DFT results

When B2 YMg is calculated with PBE, the volume is 27.5 Å³ per atom. In the lab, it shows a volume of 27.20 Å³/atom (diffraction).

We ran r²SCAN on LaPd2O4 (space group I41/a) and found that its volume is 13.0 Å³ per atom.

When Na2AgSbS4 (space group I-4, #82) is calculated with r²SCAN, the volume is 26.8 Å³ per atom.

We ran r2SCANh on LiTlO2 (space group I41/amd, #141) and found that its volume is 11.8 Å³ per atom.

We ran r2SCAN+rVV10 on ordered In0.5Ga0.5S (space group I4/mcm, #140) and found that its volume is 22.8 Å³ per atom.

When SnIrBr (space group P213) is calculated with vdW-DF3-opt2, the volume is 21.7 Å³ per atom.

When stannic oxide (space group Cmmm, #65) is calculated with HSE06, the volume is 13.0 Å³ per atom. When SnO2 (P42/mnm) is measured, the volume is 11.92 Å³/atom (diffraction).

When AgAu3O4 (space group P-1) is calculated with vdW-DF3-opt2, the volume is 14.6 Å³ per atom.

When K4BeAs2 (space group R-3m) is calculated with PBE, the volume is 35.1 Å³ per atom. In the lab, it shows a volume of 34.33 Å³/atom (diffraction).

We ran r2SCAN+U+rVV10 on Mn6Ge11O28 (space group P-1, #2) and found that its volume is 10.8 Å³ per atom.

When Rh2FeAl (space group Fm-3m, #225) is calculated with r²SCAN, the volume is 13.3 Å³ per atom.

When NiOsAl2 (space group P4/mmm, #123) (no spin) is calculated with r²SCAN, the volume is 12.7 Å³ per atom.